Task: estimate the DFT (PBE) result for tetragonal La2CoO4 (I4/mmm) (-2% uniaxial strain along [100]).
Answer: volume 13.4 Å³/atom
Experimentally, unstrained La2CoO4 (Cmce) has a volume of 13.50 Å³/atom (diffraction).

Q: What does DFT (PBE) give for 4H-silicon carbide (P6₃mc) (biaxially strained by +1.2% in the (0001) plane)?
A: The lowest optical phonon at the zone centre (negative if imaginary) is 190.8 cm⁻¹ and the mean electronic relative permittivity is 7.183.
Experimentally, unstrained SiC (4H, P63mc) has an electronic permittivity of 6.78 (along c).

Task: estimate the PET-OMat-S+D3(BJ) (machine-learned potential) result for MgBe₂Zn₃Se₆ (P31m).
Answer: volume 21.0 Å³/atom

Q: What does DFT (PBEsol) give for AlIn (Pm-3m) (remark: doubtful: it includes the strain energy of another functional's geometry)?
A: The energy relative to the P4/mmm structure is 37.08 meV/atom.

Task: estimate the GW (G₀W₀@PBE) result for Cd₂ZnS₃ (P3m1).
Answer: computed smallest direct gap 2.134 eV

Q: What does DFT (PBEsol) give for B2 WMo?
A: The bulk modulus is 304 GPa.

Task: estimate the PBE0@PBE result for wurtzite zinc(II) selenide (biaxially strained by +1.5% in the (0001) plane).
Answer: computed band gap 2.83 eV
In experiments on unstrained ZnSe (wurtzite, P63mc), the band gap is 2.8 eV (0 K, direct).

Task: estimate the DFT (r2SCAN) result for fcc nickel (biaxially strained by +0.75% in the (001) plane).
Answer: computed band gap 0.00 eV
Experiment gives unstrained Ni (Fm-3m) a band gap of 0 eV (a metal, no gap).

Q: What does AM05 give for YScTa2O8 (P2) (+0.8% biaxial strain in the (001) plane)?
A: The computed band gap is 4.09 eV.

Q: What does DFT (r2SCAN) give for CoNi₃CuAl₅ (P4mm)?
A: The energy of formation is -0.59 eV/atom.

Task: estimate the PET-MAD-S 1.6 (machine-learned potential) result for LaBi₂ (Cmce).
Answer: volume 33.1 Å³/atom

Task: estimate the DFT (PBEsol) result for Ba₂ZrPbO₆ (P4/mmm).
Answer: density 7.359 g/cm³, mean distance to the nearest neighbour 2.271 Å, lattice constant a 4.233 Å, lattice constant c 8.424 Å and mean distance from the Pb site to its 6 nearest neighbours 2.129 Å

Q: What does HSE06@PBE give for AlN (P63/mmc)?
A: The computed smallest direct gap is 3.831 eV.
In the lab, AlN (F-43m) shows a smallest direct gap of 5.93 eV (film, spectroscopic ellipsometry).

Task: estimate the PET-OMat-S (machine-learned potential) result for Cr₃CN₂ (Immm) (remark: without LO-TO splitting).
Answer: top optical phonon 622 cm-1

Task: estimate the DFT (LDA) result for CoFe (Pm-3m) (remark: doubtful: it includes the strain energy of another functional's geometry).
Answer: energy relative to the P-6m2 structure 90.23 meV/atom

Task: estimate the rSCAN result for Na2GeS3 (Cmc21) (on the lattice of Ag2GeS3) (remark: doubtful).
Answer: hole mass (harmonic mean over directions) 1.829 m_e

Q: What does DFT (LDA) give for IrPtCu₉Al (Imm2) (biaxially strained by -4.5% in the (001) plane)?
A: The density of states within about 0.4 eV of the Fermi level is 0.390 states/eV per atom, the energy relative to the unstrained cell is 27.58 meV/atom and the mean in-plane stress, positive in tension is -9.685 GPa.

Q: What does HSE06@PBE give for GeSiC₂ (P3m1) (same cell size and shape as SnSiC₂)?
A: The computed smallest direct gap is 3.701 eV.

Q: What does DFT (PBEsol) give for wurtzite magnesium telluride (P6₃mc) (biaxially strained by +1.2% in the (0001) plane)?
A: The lowest optical phonon at the zone centre (negative if imaginary) is 37.48 cm⁻¹, the mean electronic relative permittivity is 5.577, the long-wavelength refractive index (mean over directions) is 2.362 and the birefringence (extraordinary less ordinary index) is 0.028.

Q: What does SevenNet-0 (machine-learned potential) give for molybdenum iron boride (P4/mbm) (under uniaxial strain of -1% in the [100] direction)?
A: The energy relative to the unstrained cell is 0.621 meV/atom and the uniaxial stress, positive in tension is -1.895 GPa.

Task: estimate the HSE06@PBE result for Ge₅SiN₈ (I-4) (biaxially strained by -1% in the (001) plane).
Answer: computed band gap 3.90 eV

Q: What does DFT (LDA) give for a nanosheet of HfZrTi₂Se₈ (remark: doubtful)?
A: The density of states within about 0.2 eV of the Fermi level is 0.185 states/eV per atom.

Q: What does DFT (PBEsol) give for CsBiF₄ (R-3m) (at 1.5 gigapascals)?
A: The volume is 19.0 Å³/atom.

Q: What does DFT (PBEsol) give for K₂TaAsO₆ (Fm-3m)?
A: The shear modulus (Hill average) is 139.2 GPa, the Young's modulus (Hill average) is 337.4 GPa, the elastic constant C11 is 403.7 GPa, the elastic constant C12 is 90.56 GPa and the elastic constant C44 is 128.8 GPa.

Q: What does DFT (PBEsol) give for Mn2AuGa (P4/mmm)?
A: The lattice constant a is 3.236 Å, the lattice constant c is 5.540 Å, the density is 10.78 g/cm³ and the mean distance to the nearest neighbour is 2.668 Å.

Task: estimate the PET-MAD-S 1.6 (machine-learned potential) result for Au (Im-3m).
Answer: elastic constant C11 107.0 GPa, elastic constant C12 124.8 GPa and elastic constant C44 51.37 GPa

Q: What does DFT (PBE) give for AgNi₃In₂ (P-6m2)?
A: The computed band gap is 0.00 eV.

Q: What does MACE-MPA-0 (machine-learned potential) give for Sr₂RuSnO₆ (I4/m)?
A: The energy of formation is -2.10 eV/atom.

Task: estimate the MACE-MPA-0 (machine-learned potential) result for Ni₃Zn (Pm-3m).
Answer: volume 11.5 Å³/atom

Q: What does PBE+U give for Li₃Fe₂NiO₆ (C2/m)?
A: The energy of formation is -1.80 eV/atom.

Task: estimate the SevenNet-l3i5 (machine-learned potential) result for Ge₆S₃Se₂Te (P4/mmm) (remark: without LO-TO splitting).
Answer: top optical phonon 196 cm-1

Task: estimate the DFT (r2SCAN) result for A15 vanadium-gallium (Pm-3n) (ISPIN = 1).
Answer: density of states within about 0.2 eV of the Fermi level 1.718 states/eV per atom and energy relative to the ferromagnetic start 13.47 meV per V atom